In experiments on BaZrO3 (Pm-3m), a = 4.19 Å. According to revTPSS, cubic barium zirconate has a lattice constant a of 4.208 Å.

In experiments on ZrCl2 (R3m), a = 3.38 Å (3-layer polytype). At the PBE level, 3R-zirconium dichloride shows a lattice constant a of 3.413 Å and a lattice constant c of 22.530 Å.

Experimentally, TlBiS2 (R-3m) has a band gap of 0.4 eV. According to r2SCAN+D4, TlBiS₂ (thallium bismuth sulfide) (R3̄m) has a calculated smallest valence-to-conduction band separation at the same k-point of 0.73 eV.

Experimentally, TbVO4 (I41/amd) has a bulk modulus of 122 GPa (zircon, powder, 300 K, high-pressure synchrotron XRD). According to r2SCAN+rVV10, zircon-type terbium vanadate has a bulk modulus of 148 GPa.

According to LDA, In₂Te₃ (indium(III) telluride) (Imm2) has a lattice constant a of 4.316 Å, a unit-cell edge length b of 12.880 Å and a lattice constant c of 6.064 Å.

Measurements on ZnTe (F-43m) find a shear modulus of 23.5 GPa, a Young's modulus of 60 GPa (polycrystal, 298 K), a Poisson's ratio of 0.3 (isotropic average of measured elastic constants), a C11 of 71.3 GPa (cubic) and a C12 of 40.9 GPa (cubic). At the r2SCAN+rVV10 level, zinc-blende ZnTe shows an isotropic shear modulus of 25.2 GPa, a Young's modulus (isotropic average) of 65.1 GPa, an isotropic Poisson's ratio of 0.292, an elastic constant C11 of 73.7 GPa, an elastic constant C12 of 41.4 GPa and an elastic constant C13 of 41.4 GPa.

In experiments on CaO (Fm-3m), the zone-centre TO phonon is 286 cm⁻¹ (cubic, infrared reflectance). At the PBE+D3 level, rock-salt CaO (Fm-3m) shows a TO phonon frequency at Γ of 276 cm-1.

At the RPA level, TiAu₂ (I4/mmm) (structure from r2SCAN relaxation) shows an energy required to separate the solid into free neutral atoms of 4.16 eV/atom.